| compound | space group | case | measured | theory | result |
|---|---|---|---|---|---|
| trigonal CdCu2O4Sn | P-3m1, no. 164 | +0.8% biaxial strain in the (11-20) plane | - | DFT-r2SCAN | strain energy per atom 1.079 meV per atom; direction-averaged in-plane stress σ_ip (positive for tension) 1.631 GPa |
| fluorite-type NiSi2 | - | -3% uniaxial strain along [001], other dimensions held | - | GFN1-xTB (tight binding) | strain energy per atom 4.117 meV per atom; applied uniaxial stress (σ > 0 for tension) -3.382 GPa |
| tetragonal Cl6Cs2PbSn | P4/mmm, no. 123 | - | - | DFT-PBE | mean atomic volume 37 Å³/atom |
| orthorhombic AuCuSn2 | Pnnm, no. 58 | +2% uniaxial strain along [010] | - | DFT-r2SCAN | mean atomic volume 21 Å³/atom |
| gray As | R-3m | - | volume = 21.53 Å³/atom (diffraction) | PBE+D3(BJ) | mean atomic volume 21 Å³/atom |
| monoclinic Nb3Sc | P2/m, no. 10 | -2% uniaxial strain along [100] | - | DFT-PBE | mean atomic volume 19 Å³/atom |
| magnetite (Fe3O4) | Fd-3m | - | ordered moment = 3.82 μB (single crystal, for Fe, 298 K, A (tetrahedral) site, 1.2% Ti, room temperature uncertain) | DFT-PBE | density of states within about 0.4 eV of the Fermi energy 0.447 states/eV per atom; spin polarisation of the electronic states near the Fermi level -76.74 %; maximum spin magnetic moment on a single atom 3.372 μB |
| hexagonal Ge3Hf3N8 | P-6, no. 174 | -1% biaxial strain in the (0001) plane | - | DFT-PBEsol | strain energy per atom 2.380 meV per atom; direction-averaged in-plane stress σ_ip (positive for tension) -2.403 GPa |